Calculated properties

## orthorhombic gadolinium monosilicide (space group Pnma, orthorhombic)
DFT (r2SCAN) results
magnetic moment: 3.79 μB per atom
measured: saturation moment per atom 3.65 μB (single crystal, in a saturating field, 4.2 K, pulsed-field magnetization up to 40 T)

## thortveitite-type manganese pyrophosphate
r2SCAN+U results
spin moment of Mn: 4.26 μB

## alpha-P4S3 (space group Pnma)
DFT (r2SCAN) results
lattice constant a: 10.720 Å
lattice constant c: 14.385 Å
measured: a = 10.456, b = 9.548, c = 13.625 Å (diffraction, on the paper's own axes)

## HoPO4 (space group I41/amd)
BLYP results
highest phonon at Γ with LO-TO splitting: 1117 cm⁻¹